Calculated properties

At the DD-r2SCANH level, ScB₃O₆ (P6₃/m, No. 176) shows an excess of the least direct gap over the band gap by DD-r2SCANH of 0.00 eV.
At the DFT-PBE level, LiScGeO₄ (Imma, No. 74) shows a magnetic moment of 0.00 μB per atom.
According to DFT-PBE, Fe₆SiP₂ (P6̄, No. 174) has a density of 6.95 g/cm³, a cohesive energy of 4.96 eV/atom and a states at Fermi level of 0.93 per eV per atom.
At the DFT-PBEsol level, TlAgCd2S4 (I-4) shows a volume of 24.8 Å³ per atom.
According to AFQMC on cohesion (against r2SCAN), CsTlO₂ (R3̄m, No. 166) has a correction by AFQMC to the cohesive energy of 0.07 eV per atom.
According to DFT-PBE, MoS2 (C2/m) has a volume of 21.9 Å³ per atom. In experiments on MoS2 (R3m), the volume is 17.68 Å³/atom (diffraction).
At the DFT (r2SCAN) level, Sr₈Fe₂O₇N₂ (C2/m, No. 12) shows a formation energy of -2.27 eV per atom.
According to r2SCAN+rVV10, Na2PdTe2 (Immm) has a magnetic moment of 0.00 μB per atom.
At the DFT (r2SCAN) level, Sr₂YSi₆ (I4₁/amd, No. 141) shows a density of 3.70 g/cm³, an energy above competing phases of 36 meV/atom, a cohesive energy of 4.43 eV/atom and a states at Fermi level of 0.25 per eV per atom.
At the DFT (r2SCAN) level, Li₂MnNiP₂ (P4/nmm, No. 129) shows a magnetic moment of 0.00 μB per atom.
According to DFT-PBE, Na₅BO₄ (Pmmn, No. 59) has a density of 2.52 g/cm³, an energy above competing phases of 168 meV/atom and a cohesive energy of 3.98 eV/atom.
According to DFT (r2SCAN), Cs4IrO4 (C2/m) has a theoretical band gap of 0.98 eV.
According to r2SCAN+rVV10, CdIn2SnSe4 (I-42m) has a density of 5.90 g/cm³, an energy above competing phases of 178 meV/atom and a cohesive energy of 3.07 eV/atom.
At the hybrid DFT (HSE06) level, NaBa₂OsO₆ (Fm3̄m, No. 225) shows a largest atomic moment of 0.41 μB, a magnetisation of 0.00 T and a lead of parallel spins over the best other order of -4 meV per magnetic atom. When it is measured, the net moment is 0.02 μB/atom (in a saturating field, roughly, the net moment of a canted antiferromagnet, at a low temperature, by magnetisation measurements, on a single crystal).
According to DFT-PBE, MgMnF₆ (Fm3̄m, No. 225) has a shear modulus of 38 GPa and a Young's modulus of 98 GPa.
According to r2SCAN+rVV10, K3GaF6 (Fm-3m) has a density of 3.10 g/cm³, an energy above competing phases of 29 meV/atom and a cohesive energy of 4.16 eV/atom.